Calculated properties

Calculations on Ba2ZnO3 (C2/c, #15) with DFT-r2SCAN yield an energy of formation of -2.5 eV per atom.
With DFT-r2SCAN, we obtain for Ga2Si2O7 (C2/c, #15) an energy of formation of -2.6 eV per atom.
With r2SCAN+U, we obtain for CuFeO3 (R-3, #148) an energy of formation of -1.1 eV per atom.
Calculations on Li2MnSi2O6 (Fdd2, #43) with r2SCAN+U yield an energy of formation of -2.8 eV per atom.
With DFT-PBEsol, we obtain for Chevrel-phase NaMo6Se8 an energy of formation of -0.6 eV per atom.
With DFT-r2SCAN, we obtain for modderite (CoAs) an energy of formation of -0.2 eV per atom. When CoAs (Pnma) is measured, the formation enthalpy is -40.6 kJ/mol (298.15 K).
Calculations on ThFeCo4 (P-6m2, #187) with DFT-r2SCAN yield an energy of formation of 0.0 eV per atom.
With DFT-r2SCAN, we obtain for TbNiGe (Pnma, #62) an energy of formation of -0.8 eV per atom.
Calculations on Gd3Ni7B2 (P63/mmc, #194) with DFT-r2SCAN yield an energy of formation of -0.4 eV per atom.
With DFT-r2SCAN, we obtain for spinel Lu2MnSe4 an energy of formation of -1.8 eV per atom.
Calculations on Sr2Ni3Sn5 (Ibam) with DFT-r2SCAN yield an energy of formation of -0.4 eV per atom.
Calculations on chalcopyrite CdGeAs2 (I-42d) with DFT-HSE06 yield an energy of formation of -0.1 eV per atom. In the lab, it shows a formation enthalpy of -64.8 kJ/mol.
With DFT-r2SCAN, we obtain for ilmenite-type ZnGeO3 (R-3, #148) an energy of formation of -1.8 eV per atom.
Calculations on Ti2NbSi (P42/n, #86) with DFT-PBEsol yield an energy of formation of -0.5 eV per atom.
Calculations on FeCoB2 (Pmc21, #26) with DFT-r2SCAN yield an energy of formation of -0.2 eV per atom.
Calculations on YRhGa (Pnma, #62) with DFT-r2SCAN yield an energy of formation of -0.9 eV per atom.
With DFT-r2SCAN, we obtain for CaMn2Ge2 (I4/mmm, #139) an energy of formation of -0.5 eV per atom.
With r2SCAN+U, we obtain for V4O5F7 (P1, #1) an energy of formation of -2.8 eV per atom.
With DFT-r2SCAN, we obtain for chalcopyrite CuInSe2 (I-42d) an energy of formation of -0.6 eV per atom. Experimentally, it has a formation enthalpy of -200 kJ/mol.
With DFT-r2SCAN, we obtain for Li3LaS3 (R-3) an energy of formation of -1.8 eV per atom.
Calculations on NiZnAl4 (I41/amd) with DFT-r2SCAN yield an energy of formation of -0.3 eV per atom.
Calculations on LaNi (Cmcm, #63) (no spin) with DFT-r2SCAN yield an energy of formation of -0.3 eV per atom. In the lab, LaNi (CrB type, Cmcm) shows a formation enthalpy of -49.6 kJ/mol.
Calculations on fluorite-type PtAl2 (Fm-3m, #225) with DFT-r2SCAN yield an energy of formation of -1.0 eV per atom. When it is measured, the formation enthalpy is -252 kJ/mol (quoted from the de Boer and Pretorius compilations).
Calculations on Ir5Sn7 (I4mm, #107) with DFT-r2SCAN yield an energy of formation of -0.3 eV per atom.
Calculations on Sr3Cu2Fe2O5S2 (I4/mmm, #139) with DFT-r2SCAN yield an energy of formation of -2.0 eV per atom.
Calculations on HgGaSbTe (R3m, #160) with r2SCAN+rVV10 yield an energy of formation of -0.2 eV per atom.
Calculations on RbLiCdO2 (C2/m, #12) with DFT-r2SCAN yield an energy of formation of -1.5 eV per atom.
With DFT-r2SCAN, we obtain for ErNbSi (I4/mmm, #139) an energy of formation of -0.7 eV per atom.
With DFT-r2SCAN, we obtain for chalcopyrite MgGeP2 an energy of formation of -0.4 eV per atom.
Calculations on Ir6Sn5B2 (P-62m, #189) with DFT-r2SCAN yield an energy of formation of -0.3 eV per atom.
With vdW-DF-cx, we obtain for CuSbSe (Pmn21) an energy of formation of -0.1 eV per atom.
Calculations on Tl3OCl (P63/mmc, #194) with r2SCAN+rVV10 yield an energy of formation of -0.9 eV per atom.